Computed values

DFT (PBEsol) run on ordered ZrMo1.5W0.5N3 (space group Cm, No. 8) finished: calculated band gap = 0.0 eV
DFT (LDA) run on GeSb2Se4 (space group R3m, No. 160), ultrathin sheet, 1 monolayer (remark: doubtful: the gap is so narrow that the bands may be crossed or inverted) finished: calculated band gap = 0.1 eV
DFT (PBEsol) run on WP (tungsten phosphide) (space group P-6m2, No. 187), (11-20)-oriented surface, slab thickness = 8.0 Å finished: calculated band gap = 0.0 eV [experimental value: bulk WP (Pnma): band gap 0 eV (a metal, no gap)]
DFT (PBEsol) run on calcium magnesium fluoride CaMgF4 (space group Cmmm, No. 65), (010)-oriented surface, slab thickness = 14.3 Å finished: calculated band gap = 5.7 eV
HSE06@PBE run on CsI (cesium iodide), film, in (001) orientation,, thickness ≈ 12 Å, Ag substituted for the outermost Cs finished: calculated band gap = 1.9 eV
PBE0@PBE run on ordered Sb2Se0.5Te2.5 (space group Cm, No. 8), ultrathin sheet, N = 2 layers finished: calculated band gap = 1.0 eV
hybrid DFT (HSE06) run on 2H-tungsten ditelluride finished: calculated band gap = 1.2 eV [experimental value: WTe2 (1T' monolayer, Pmn21): band gap 0.06 eV (monolayer, film, doped, ARPES)]
HSE06@PBE run on Al3As2Ga3PSb3(10-10) (space group P31m, No. 157), slab thickness = 12.5 Å finished: calculated band gap = 1.1 eV
BLYP run on Pb2HfTiO6 (space group P4/mmm) finished: calculated band gap = 2.5 eV
HSE06@PBE run on Bi2O2Se (bismuth oxyselenide) (space group I4/mmm, No. 139) finished: calculated band gap = 1.2 eV
hybrid DFT (HSE06) run on brizziite (sodium antimonate), (11-20)-oriented surface, slab thickness = 10.7 Å finished: calculated band gap = 3.8 eV [experimental value: bulk NaSbO3 (ilmenite, R-3): band gap 3.6 eV]
DFT (LDA) run on Cu2GeSe4 (space group I-42m) finished: calculated band gap = 0.0 eV
DFT (PBE) run on NbPS (space group Immm), (001) surface, 11.9 Å film finished: calculated band gap = 0.0 eV [experimental value: bulk NbPS (Immm): band gap 0 eV (a metal, no gap)]
HSE06@PBE run on hafnium tin oxide HfSn3O8 (space group P2/m, No. 10) finished: calculated band gap = 3.4 eV
DFT (PBE) run on NaYAgIn (space group P4mm), (110) surface, 10.3 Å film finished: calculated band gap = 0.0 eV
DFT (PBE) run on HfTiS4 (space group C2/c), sheet, 2 layers finished: calculated band gap = 0.5 eV